Simulation summary

| formula | symmetry | system | functional | remark | result | experimental value |
|---|---|---|---|---|---|---|
| FeO | Fm-3m | - | DFT (PBE) | doubtful | volume 10 Å³/atom | volume 10.12 Å³/atom (298 K, diffraction) |
| In2GaAlS5O | Cm | - | MACE-MPA-0 (machine-learned potential) | - | formation energy -0.8 eV/atom | - |
| Li3Bi | P63/mmc | +2.4% strain along [11-20], no Poisson relaxation | PET-OMat-S (machine-learned potential) | - | lowest optical phonon at the zone centre (negative if imaginary) 36.12 cm⁻¹ | - |
| SnPbSSe | - | 2D slab | DFT (PBEsol) | doubtful | ionization potential 3.8 eV | - |